r²SCAN run on PbZnOTe (P63mc) finished: formation enthalpy = -0.89 eV atom⁻¹
MS1 run on Mn (Fm-3m, #225), under 10 GPa finished: V/N = 10.0 Å^3/atom; vs lab value: Mn (I-43m) at ambient pressure: volume 12.20 Å³/atom (diffraction)
r²SCAN run on TiSi3NbC5 (P3m1), +1% uniaxial strain along [0001], other dimensions held finished: density of electronic states g(E) within roughly 0.2 eV on either side of the Fermi level = 0.290 states/eV per atom, strain energy = 1.329 meV atom⁻¹, applied uniaxial stress (σ > 0 for tension) = 3.917 GPa
HSE run on MgMnMo2O8 (P2, #3), under biaxial strain of +1% in the (010) plane finished: V/N = 11.3 Å^3/atom
SevenNet-l3i5 (machine-learned potential) run on NbCo6Ti5 (Cmmm, #65) finished: V/N = 13.4 Å^3/atom
HSE run on IrAu3 (Pm-3m, #221) finished: formation enthalpy = 0.41 eV atom⁻¹
GGA-PBEsol run on Gd2Co2B3C (P1), at 3 GPa finished: length of lattice vector a = 3.729 angstrom, b = 3.786 angstrom, c-axis lattice parameter = 7.289 angstrom, D_calc = 7.799 g/cm3, avg. NN distance rNN = 1.919 angstrom, minimum first-shell coordination distance d_min of Gd = 2.630 angstrom
LDA run on C2Cl4N3P (Cmcm, #63), under 8 GPa (remark: without LO-TO splitting) finished: highest-frequency Γ mode without LO–TO splitting = 1603 1/cm
r²SCAN run on In7PAs6 (R3m) finished: formation enthalpy = -0.38 eV atom⁻¹
evGW0@r2SCAN run on W2Mo2Se3Te5 (Cm, #8) finished: theoretical band-gap energy = 1.27 eV
GGA-PBEsol run on AgNaTa2O6 (Amm2, #38) finished: Debye temperature ΘD from the average sound velocity = 504.9 K
r²SCAN run on TaSiGe (P3112) finished: density of electronic states g(E) within roughly 0.2 eV on either side of the Fermi level = 0.326 states/eV per atom
PET-OMat-S (machine-learned potential) run on L10 FePt (P4/mmm, #123), under 8 GPa finished: V/N = 12.7 Å^3/atom; vs lab value: FePt (P4/mmm) at ambient pressure: volume 13.70 Å³/atom (diffraction)
r²SCAN run on Hg2Zn2S3Te (R3m, #160), under biaxial strain of -1% in the (11-20) plane finished: length of lattice vector a = 4.064 angstrom, c-axis lattice parameter = 40.70 angstrom, D_calc = 6.399 g/cm3, avg. NN distance rNN = 2.433 angstrom, minimum first-shell coordination distance d_min of Zn = 2.305 angstrom, maximum first-shell Zn–neighbour separation r_max = 2.453 angstrom
HSE run on CaIrO3-type Al2O3 (Cmcm, #63), under 3 GPa finished: maximum first-shell Al–neighbour separation r_max = 2.029 angstrom, volumetric change = -1.375 %
GGA-PBEsol run on VFePdNi (P2/m, #10) finished: isotropic Poisson ratio (VRH) = 0.294, longitudinal wave velocity of the polycrystalline aggregate = 6.033 km/s, vt (polycrystal) = 3.260 km/s, Debye temperature ΘD from the average sound velocity = 469.7 K
r²SCAN run on RbUF6 (R-3) (remark: doubtful) finished: elastic stiffness coefficient c44 = 4.81 GPa, isotropic Poisson ratio (VRH) = 0.262, longitudinal wave velocity of the polycrystalline aggregate = 2.359 km/s, vt (polycrystal) = 1.341 km/s, Debye temperature ΘD from the average sound velocity = 171.8 K
GGA-PBEsol run on BeCd5Te6 (P3m1, #156), under biaxial strain of -1.2% in the (11-20) plane finished: effective mass of electrons = 0.09 m_e
MACE-MPA-0 (machine-learned potential) run on Zr3S3Se2Te (P3m1, #156) (remark: doubtful: it includes the strain energy of another functional's geometry) finished: formation enthalpy = -1.35 eV atom⁻¹
GGA-PBEsol run on GaNbO4 (C2/m, #12), uniaxial [100] strain of +1.5%, laterally clamped finished: theoretical lowest direct band-gap energy E_dir = 3.800 eV
WC run on LaPtPb2 (P4/nmm, #129) finished: density of electronic states g(E) within roughly 0.2 eV on either side of the Fermi level = 0.377 states/eV per atom
HSE run on MnSeO4 (Cmcm, #63) finished: theoretical band-gap energy = 2.77 eV
GGA-PBEsol run on Y3Au2Mg3 (P-62m, #189), keeping the Y3Au2Ag3 lattice finished: density of electronic states g(E) within roughly 0.2 eV on either side of the Fermi level = 0.928 states/eV per atom
HSE run on OsIn2 (Fddd, #70) finished: theoretical lowest direct band-gap energy E_dir = 1.254 eV